Calculated properties

crystal; symmetry; system; functional; remark; result; expt.
OsMn; Pm3̄m, No. 221; -; r²SCAN; -; atomic volume 13.4 Å^3/atom; -
CdHgGeSe₄; I4̄, No. 82; -; r²SCAN+rVV10; -; net spin moment 0.00 μB per atom; -
Sn₂NiBa; Cmcm, No. 63; -; r²SCAN; -; net spin moment 0.00 μB per atom; -
CdPd₂Ca₂; Immm, No. 71; -; r²SCAN; -; "D_calc 5.95 g/cm³; energy above the convex hull of competing phases -37 meV per atom; cohesive energy 3.36 eV per atom; Fermi-level density of states 0.40 per eV per atom"; -
ThSb; Fm-3m; -; GGA-PBEsol; -; "λ⟨ω²⟩ 39 meV²; electron-phonon-coupling-weighted log-average phonon energy 9.6 meV"; -
SnB₄O₇; P2₁2₁2, No. 18; -; r²SCAN+rVV10; -; net spin moment 0.00 μB per atom; -
Ba₂N; R3̄m, No. 166; -; r²SCAN+rVV10; -; "solar absorption efficiency of a flat surface 72 %; localized surface plasmon resonance quality factor −ε1/ε2 at 633 nm 0.00; reflectance R at λ = 633 nm 26 %; daylight transmittance at a film thickness of 10 nm 51 %; reflectance difference between polarizations at 633 nm 11 points"; -
CsSbO2; C2/c; -; full matrix elements in PBEsol, on HSE06's bands; -; full-matrix-element electron mobility 9 cm2/V·s; -
SmSBr; P2₁/c, No. 14; -; r²SCAN+rVV10; 4f moments left out; net spin moment 0.00 μB per atom; -
Nb₄Ag₂O₁₁; R3c, No. 161; -; r²SCAN; -; heat of formation -2.42 eV per atom; -
monoclinic BaCO₃; P2₁/m, No. 11; -; HSE06; -; calculated bandgap 6.27 eV; -
YB₃O₆; P1, No. 1; -; r²SCAN; -; atomic volume 11.5 Å^3/atom; -
PdRhCa₂H₆; Fm3̄m, No. 225; -; r²SCAN; -; heat of formation -0.64 eV per atom; -
MgGePCl₃; Pm, No. 6; -; r²SCAN+rVV10; -; atomic volume 24.6 Å^3/atom; -
ZnRh₃Ta₃Sb₂; Imm2, No. 44; -; HSE06; -; heat of formation -0.60 eV per atom; -
CsCuMgTe2; I-4m2; element: Cu; r²SCAN+rVV10, harmonic; -; one-dimensional root-mean-square displacement of copper at 298 K from r2SCAN 0.168 Å; -
CuAu-ordered AlCuSe₂; -; temperature: 300, carriers: holes, doping: 19; r²SCAN's bands with HSE06's correction to the gap (with spin-orbit coupling); -; calculated SOC-corrected band gap 1.87 eV; AlCuSe2 (I-42d): band gap 2.61 eV (diffuse reflectance)
ThGeTe₄; Cmc2₁, No. 36; -; rev-vdW-DF2; -; heat of formation -0.64 eV per atom; -
Cs3(CO3)F; R-3c; -; r²SCAN; -; atomic volume 22.6 Å^3/atom; -
Li3PdTl2; P4/mmm; -; GGA-PBEsol; -; electrical resistivity of a square nanowire 8 nm wide at 300 K 18.3 μΩ cm; -
HgKAsO₄; Fdd2, No. 43; -; r²SCAN; -; heat of formation -1.32 eV per atom; -
HfCsF₅; P4/mmm, No. 123; -; r²SCAN, of the electrons alone, at long wavelengths; -; "refractive index 1.413; optical birefringence 0.003"; -
SrCdSe2; P3m1; -; r²SCAN; -; "D_calc 4.86 g/cm³; energy above the convex hull of competing phases 125 meV per atom; cohesive energy 3.43 eV per atom"; -
Pd₃Na₈As; R3̄m, No. 166; ISPIN = 1; r²SCAN; -; calculated bandgap 0.00 eV; -
LiGaPo2; I-42d; -; r²SCAN+rVV10; -; net spin moment 0.00 μB per atom; -
TlZrMg₂; P4/mmm, No. 123; -; r²SCAN; -; heat of formation -0.15 eV per atom; -
PbBaLi₂; F4̄3m, No. 216; -; HSE06 with spin-orbit coupling; -; "bandgap calculated using HSE06 with SOC 0.14 eV; E_inv (HSE06, negative for inverted bands) 0.50 eV; topological gap (HSE06) 0.00 eV"; -
BiTlSeF₂; P3m1, No. 156; -; r²SCAN+rVV10; -; calculated minimum direct band gap 2.21 eV; -
PbHfO3; R3c; -; r²SCAN; -; "largest principal effective mass of holes 1.04 m0; energy separation between the highest and second-highest valence bands at the VBM k-point 0.57 eV; smallest splitting between the lowest and next conduction bands near the conduction band minimum 1.26 eV; closest approach in energy of the top valence band to the next lower band around the VBM 0.43 eV"; -
BaZn3V2O8(OH)2; R-3m; -; r²SCAN; -; atomic volume 11.8 Å^3/atom; volume 12.01 Å³/atom (293 K, diffraction)
ScHoO₃; Pnma, No. 62; -; r²SCAN; 4f moments left out; net spin moment 0.00 μB per atom; -
Li3Hg3Nb2O4; P-3m1; -; r²SCAN; -; "D_calc 9.24 g/cm³; energy above the convex hull of competing phases 82 meV per atom; cohesive energy 4.26 eV per atom; Fermi-level density of states 0.10 per eV per atom"; -